Compound & Space group & System & Functional & Average volume per atom [Å³ per atom] & expt. \\
\hline
AuCuCoSn intermetallic & #156 & P = 5 GPa & DFT (r2SCAN) & 16.3 & - \\
lanthanum indium nitride LaInN & #129 & - & rMS-RPBEl & 27.3 & - \\
ordered Mg$_{0.25}$Zn$_{0.75}$Se & #115 & - & SevenNet-l3i5 (machine-learned potential) & 24.5 & - \\
TiCrNiAl intermetallic & #216 & +2.4% uniaxial deformation along [001] & DFT-PBEsol & 12.8 & - \\
Al2NP & Pmc21 & -2% biaxial strain in the (010) plane & DFT-PBEsol & 14.4 & - \\
ordered Ba$_{0.5}$Ca$_{0.5}$BiO$_{2}$I & #38 & +2% equibiaxial strain in (001) & DFT-PBEsol & 23.2 & - \\
ordered Pd$_{2}$In$_{0.5}$Ga$_{0.5}$Al$_{2}$ & #12 & P = 6 GPa & DFT-PBEsol & 15.9 & - \\
Ca2BiBr & R-3m & - & hybrid DFT (HSE06) & 33.4 & - \\
TaAl$_{2}$ intermetallic & #191 & - & DFT-PBEsol & 15.9 & - \\
erbium platinum phosphide ErPtP & #216 & - & rVV10+U & 21.1 & - \\
InCdBiBr$_{2}$Cl$_{4}$ & #5 & - & PET-OMAD-S (machine-learned potential) & 32.1 & - \\
palladium antimonide PdSb$_{2}$ & #58 & - & DFT (LDA) & 23.3 & PdSb2 (Pa-3): volume = 22.45 Å³/atom (diffraction) \\